Calculated properties

| compound | symmetry | functional | remark | result | measured |
|---|---|---|---|---|---|
| Sn2Ge2SeTe3 | Cm, no. 8 | PET-MAD-S 1.6 (machine-learned potential) | - | shear modulus (VRH average) 18.28 GPa; Young's modulus (Voigt–Reuss–Hill average) 44.46 GPa | - |
| niobium phosphide (NbP) | I4_1md, no. 109 | PET-OMAD-S (machine-learned potential) | - | shear modulus (VRH average) 92.13 GPa; Young's modulus (Voigt–Reuss–Hill average) 235.4 GPa; elastic stiffness constant C11 288.3 GPa; elastic stiffness constant C12 153.4 GPa; elastic stiffness constant C13 121.0 GPa; elastic stiffness constant C33 237.2 GPa | C11 350 GPa (tetragonal non-centrosymmetric, single crystal, 77 K, ultrasound pulse-echo), C33 280 GPa (tetragonal, 1.8 K, ultrasound pulse-echo with density) |
| GaBPSb | R3m, no. 160 | MACE-MPA-0 (machine-learned potential) | - | shear modulus (VRH average) 18.77 GPa; Young's modulus (Voigt–Reuss–Hill average) 50.34 GPa; elastic stiffness constant C11 134.6 GPa; elastic stiffness constant C12 70.18 GPa; elastic stiffness constant C13 19.28 GPa; elastic stiffness constant C33 56.87 GPa | - |
| CaZnAsI | R3m, no. 160 | PET-MAD-S 1.6+D3(BJ) (machine-learned potential) | doubtful: it relaxed to a cell whose proportions differ from the given one's by over 8% | shear modulus (VRH average) 13.28 GPa; Young's modulus (Voigt–Reuss–Hill average) 34.59 GPa; elastic stiffness constant C11 92.06 GPa; elastic stiffness constant C12 22.74 GPa; elastic stiffness constant C13 7.06 GPa; elastic stiffness constant C33 36.57 GPa | - |
| Ti2TaNi6Pt3 | Pmm2, no. 25 | PET-OMat-S (machine-learned potential) | - | shear modulus (VRH average) 90.37 GPa; Young's modulus (Voigt–Reuss–Hill average) 237.2 GPa; Poisson's ratio (Voigt–Reuss–Hill average) 0.313; polycrystalline P-wave velocity 5.109 km s⁻¹; v_t (polycrystal) 2.668 km s⁻¹; θ_D^el 375.7 K | - |
| ordered Ge0.2Si0.8C | I-4, no. 82 | SevenNet-l3i5 (machine-learned potential) | - | shear modulus (VRH average) 126.1 GPa; Young's modulus (Voigt–Reuss–Hill average) 311.4 GPa; elastic stiffness constant C11 333.1 GPa; elastic stiffness constant C12 108.6 GPa; elastic stiffness constant C13 146.0 GPa; elastic stiffness constant C33 295.9 GPa | - |
| In2GaAs3 | P3m1 | SevenNet-0 (machine-learned potential) | - | shear modulus (VRH average) 19.91 GPa; Young's modulus (Voigt–Reuss–Hill average) 52.24 GPa; elastic stiffness constant C11 76.27 GPa; elastic stiffness constant C12 34.10 GPa; elastic stiffness constant C13 30.17 GPa; elastic stiffness constant C33 75.77 GPa | - |
| ZrTiPd2Sn2 | P-4m2 | PET-MAD-S 1.6 (machine-learned potential) | - | shear modulus (VRH average) 54.76 GPa; Young's modulus (Voigt–Reuss–Hill average) 142.4 GPa; elastic stiffness constant C11 195.8 GPa; elastic stiffness constant C12 73.04 GPa; elastic stiffness constant C13 88.10 GPa; elastic stiffness constant C33 180.3 GPa | - |